Calculated properties

Formula, Symmetry, System, Theory, Remark, Highest-frequency Γ mode without LO–TO splitting [cm⁻¹], lab value
ZrCoZn, Cmcm, -1.6% uniaxial strain along [001], PBEsol, without LO-TO splitting, 268, -
Ag3VTe4, P-43m, +1% biaxial strain in the (110) plane, r2SCAN, without LO-TO splitting, 261, -
Fe9Ge, C2/m, -, r2SCAN, without LO-TO splitting, 319, -
MgGa2TiO6, R3, on the lattice of MgAl2TiO6, MACE-MPA-0 (machine-learned potential), without LO-TO splitting, 740, -
Ti5VNiPd, Pmm2, +4.5% biaxial strain in the (100) plane, HSE06, without LO-TO splitting, 332, -
InMoO4F, C2/m, -1.5% uniaxial strain along [001], r2SCAN, without LO-TO splitting, 994, -
KNbO3, P4mm, +1% uniaxial strain along [001], PBEsol, without LO-TO splitting, 604, "unstrained KNbO3 (orthorhombic perovskite, Amm2): highest zone-centre phonon = 600 cm⁻¹ (ceramic, 300 K, Raman)"
Tl2SnTe, I-42d, -, SevenNet-0 (machine-learned potential), without LO-TO splitting, 128, -
HgRh2NiC, P4/mmm, -, HSE06, without LO-TO splitting, 318, -
MgHg6Se5Te2, R3m, -1.6% biaxial strain in the (0001) plane, PET-OMAD-S+D3(BJ) (machine-learned potential), without LO-TO splitting, 319, -
Sc2AsTe, P63/mmc, -1% biaxial strain in the (0001) plane, r2SCAN, without LO-TO splitting, 268, -
Rh2Cu3, R-3m, "+1.5% biaxial strain in the (0001) plane, other dimensions held", PET-MAD-S 1.6 (machine-learned potential), without LO-TO splitting, 229, -
Ca2CuO3, Immm, +0.5% uniaxial strain along [001], PBEsol, without LO-TO splitting, 661, "unstrained Ca2CuO3 (Immm): highest zone-centre phonon = 670 cm⁻¹ (powder, FTIR transmission)"
Ni2SiO4 spinel, -, -0.8% biaxial strain in the (110) plane, SevenNet-0 (machine-learned potential), without LO-TO splitting, 788, unstrained Ni2SiO4 (Fd-3m): highest zone-centre phonon = 848 cm⁻¹ (Raman)
HfRuVSi2, I-4m2, -, MACE-MPA-0 (machine-learned potential), without LO-TO splitting, 483, -
Cd6Be2Se5Te3, P3m1, -, PET-OMat-S+D3(BJ) (machine-learned potential), without LO-TO splitting, 524, -
TaCoNiCu, Pmmm, -, r2SCAN, without LO-TO splitting, 247, -
Hg5S4Te, R3m, -, PBEsol, without LO-TO splitting, 277, -
AlB2-type VB2, P6/mmm, +4.5% shear strain between [0001] and [1-100], LDA, without LO-TO splitting, 958, -
SrAl2S4, I422, +0.8% biaxial strain in the (110) plane, PET-OMat-S (machine-learned potential), without LO-TO splitting, 493, -
TiIrCoGe, I-4m2, +1% uniaxial strain along [001], PBEsol, without LO-TO splitting, 296, -
NaAlAsH, P63mc, -, PBEsol, without LO-TO splitting, 1604, -
ScCuSe2, R-3m, -, rev-vdW-DF2, without LO-TO splitting, 314, -
MnZnSe2, R-3m, -, PBEsol, not the ground state; without LO-TO splitting, 204, -